First-principles data

F7GaSn (001) surface [P21] / band alignment in G0W0 (on r²SCAN's bands) / quasiparticle ionisation energy (IE) from G_0W_0 14.73 eV / depth of the G0W0 conduction band minimum below the vacuum level at the most stable surface 7.18 eV
ordered WTe0.5Se1.5 [P3m1] / r²SCAN+rVV10 / net magnetic moment μ 0.00 μB per atom
CuNiO2 (01-12) surface [R-3m] / r²SCAN (remark: on (01−12), O next to Ni, H to O) / r2SCAN final-state (FS) energy of H2O split into neighbouring adsorbates -0.32 eV
Nb5Ge4 [P1] / r²SCAN / shear modulus μ 80 GPa / Young modulus 207 GPa
Ge6In14S28Se [P-1] / r²SCAN / compression modulus 38 GPa
K4O12Si5 [I-4] / r²SCAN / shear modulus μ 15 GPa / Young modulus 34 GPa
Cu2MgO4 [I41/amd] / r²SCAN+U / V/N 11.2 Å³ per atom
Hf4C3O [Pm-3m] / r²SCAN / density 12.99 g cm⁻³ / formation energy ΔE_cp relative to the most competing phases 69 meV per atom / cohesive energy E_c 7.89 eV per atom / density of states at the Fermi level 0.21 per eV per atom
NiPdTe [P4/nmm] / r²SCAN+rVV10 / ΔH_f -0.18 eV per atom
GaGd2Hf3N3 [C2/m] / r²SCAN / density 11.13 g cm⁻³ / formation energy ΔE_cp relative to the most competing phases 29 meV per atom / cohesive energy E_c 6.36 eV per atom / density of states at the Fermi level 0.30 per eV per atom
Ti15TeO32 [Pm] / r²SCANh / density 4.06 g cm⁻³ / formation energy ΔE_cp relative to the most competing phases 37 meV per atom
CsI6RbSn2 [P21/m] / r²SCAN+rVV10 / ΔH_f -1.03 eV per atom
ordered Hg0.8Zn0.2Te [R3m] / r²SCAN+rVV10 / V/N 33.4 Å³ per atom
rutile O2Ti [P42/mnm] / r²SCANh / theoretical energy gap 3.10 eV [measured: band gap = 3.0 eV (rutile, direct)]
Ta3S4 [P3m1] / r²SCAN+rVV10 / ΔH_f -1.06 eV per atom
BeNNa [P4/nmm] / r²SCAN / density 2.69 g cm⁻³ / formation energy ΔE_cp relative to the most competing phases 83 meV per atom / cohesive energy E_c 3.88 eV per atom
HgPd2Te6 [R-3] / r²SCAN+rVV10 / ΔH_f -0.23 eV per atom
Cs6GaInNb8O48W8 [P1], gap: HSE06, wavelength: 589, thickness: 500 / r²SCAN+U / theoretical E_P at the smallest direct gap 0.10 eV
Pt6SnTe [I4mm] / r²SCAN / compression modulus 182 GPa
Cu9Ga2IrPt4 (041) surface [Cmmm] / RPBE / RPBE ΔE_ads(*C) 2.49 eV
N14Zr13 [C2/m] / r²SCAN / ΔH_f -1.83 eV per atom
KMoTe2 [P-1] / r²SCAN+rVV10 / ΔH_f -0.51 eV per atom
Na3NbS4 [P-421c] / the study of doping limits (r²SCAN+rVV10, against HSE06's band edges) / E_CBM − E_pin for n-type doping 0.40 eV
LiO2Ta (010) surface [Cm] / r²SCAN / ionisation energy 2.70 eV
Mo4Re3Si24W5 [C2/m] / r²SCAN / shear modulus μ 187 GPa / Young modulus 441 GPa
MgO [Fm-3m] / HSE06 with spin-orbit coupling where it matters, at 300 K / HSE06 electron DOS mass 0.36 m0
Ba2MgO6Te [R-3m] / r²SCAN / ΔH_f -2.50 eV per atom
InP [P42/mnm] / PBEsol, with faces that a learned potential relaxed and DFT didn't / 5 nm particle formation energy from slabs optimized with a machine learning potential rather than DFT 0.011 eV per atom
InO4P [P3121] / r²SCAN / density 4.19 g cm⁻³ / formation energy ΔE_cp relative to the most competing phases 95 meV per atom / cohesive energy E_c 5.02 eV per atom [measured: InO4P (Cmcm): density = 4.9 g/cm³]
ordered In0.5Ga0.5S [Cmc21] / HSE06 / theoretical minimum direct band gap 2.18 eV / theoretical SOC-corrected band gap 2.18 eV
Fe2N3Ta [Cmc21] / r²SCAN / shear modulus μ 55 GPa / Young modulus 144 GPa
STi [R3m] / r²SCAN+rVV10 / V/N 16.4 Å³ per atom [measured: STi (R-3m): volume = 14.86 Å³/atom (diffraction)]